Simulation summary

Task: estimate the r²SCAN result for MnFe4SiB2 [I4/mcm].
Answer: maximum local magnetic moment 2.59 Bohr magnetons, saturation magnetization 1.63 T, unsigned degree of spin polarisation at E_F 18 % and E(lowest non-FM order) − E(FM) 53 meV per magnetic atom
In the lab, MnFe4SiB2 (alloy, tetragonal Cr5B3 type, I4/mcm) shows a saturation moment per atom of 1.065 μB (5 K, SQUID magnetometry).

Q: What does GGA-PBE give for B2 GdMg [Pm-3m]?
A: The maximum local magnetic moment is 7.20 Bohr magnetons, the saturation magnetization is 1.57 T, the unsigned degree of spin polarisation at E_F is 8 % and the E(lowest non-FM order) − E(FM) is 0.0 meV per magnetic atom.
When it is measured, the net moment is 2.5 μB/atom (roughly, the net moment of a canted state, at a low temperature, by magnetisation measurements).

Task: estimate the r²SCAN+U result for FeMnF5 [C2/m].
Answer: maximum local magnetic moment 4.04 Bohr magnetons, saturation magnetization 0.00 T and E(lowest non-FM order) − E(FM) -121 meV per magnetic atom

Task: estimate the r²SCAN+rVV10 result for Mn2PI [P-3m1].
Answer: maximum local magnetic moment 4.28 Bohr magnetons, saturation magnetization 0.00 T and E(lowest non-FM order) − E(FM) -313 meV per magnetic atom